We ran LDA on MnRhCoGa [F4̄3m, cubic] and found that its cell volume per atom is 12.0 Å^3/atom.
We ran HSE06 on Y₃PSb₂ [I4/mmm, tetragonal] and found that its cell volume per atom is 27.4 Å^3/atom.
When ScNiGa [Imma, orthorhombic] is calculated with HSE06, the cell volume per atom is 15.2 Å^3/atom.
When Cr₅Ge [Cmmm, orthorhombic] is calculated with PET-OMat-S (machine-learned potential), the cell volume per atom is 11.9 Å^3/atom.
We ran WC on NaAgCdS₂ [P3m1, trigonal] and found that its cell volume per atom is 21.3 Å^3/atom.
When SnPbBi2O4Cl2 [Amm2] is calculated with LDA, the cell volume per atom is 18.0 Å^3/atom.
We ran r2SCAN+rVV10 on yttrium platinum borocarbide [I4/mmm, tetragonal] and found that its cell volume per atom is 12.8 Å^3/atom.
In the lab, ZnSe (F-43m) shows a volume of 22.76 Å³/atom (diffraction). We ran r2SCAN on 4H-zinc selenide and found that its cell volume per atom is 22.7 Å^3/atom.
Experiment gives InN (P63mc) a volume of 15.39 Å³/atom (diffraction). When zinc-blende indium nitride is calculated with SevenNet-0 (machine-learned potential), the cell volume per atom is 16.2 Å^3/atom.
We ran r2SCAN on ZrTaC₂ [P3̄m1, trigonal] (3 + 3 superlattice) and found that its cell volume per atom is 12.0 Å^3/atom.
We ran PBEsol on TiZnMg₂ [P4/mmm, tetragonal] and found that its cell volume per atom is 17.5 Å^3/atom.
When ZrTaSiGe3 [Pmm2] (1 + 1 superlattice) is calculated with PET-MAD-S 1.6 (machine-learned potential), the cell volume per atom is 16.7 Å^3/atom.
When LaCoPt [Imma] is calculated with PET-OMat-S (machine-learned potential), the cell volume per atom is 21.2 Å^3/atom.
We ran MACE-MPA-0 (machine-learned potential) on NbMo₂Co₃ [P6̄m2, hexagonal] and found that its cell volume per atom is 13.6 Å^3/atom.
We ran r2SCAN on MgLa2C2 [I4/mmm] and found that its cell volume per atom is 21.6 Å^3/atom.
When MnCoFe₂Al₈ [P4/mmm, tetragonal] (2 + 2 superlattice) is calculated with HSE06 (remark: doubtful), the cell volume per atom is 12.7 Å^3/atom.